DFT results

Compound	Symmetry	Functional	Formation energy per atom [eV/atom]	experiment
lanthanum manganese iron silicide (LaMnFeSi2)	I-4m2	r2SCAN meta-GGA	-0.53	-
matlockite-type lanthanum oxychloride	-	vdW-DF3-opt2	-3.42	formation enthalpy = -1028 kJ/mol (powder, 298 K, oxide melt drop solution calorimetry)
Sr3Sc2O5Br2	I4/mmm	r²SCAN0	-3.31	-
RbClF4	I4/mcm	r²SCAN+rVV10	-1.59	-
NaYS2	R-3m	r²SCANh	-2.18	-
strontium manganese phosphide (SrMn2P2)	I4/mmm	r2SCAN meta-GGA	-1.00	-
Cs2AgBiI6	P-3m1	r²SCAN+rVV10	-1.00	-
Li5Fe2Si2O9	P-1	r²SCAN+U	-2.37	-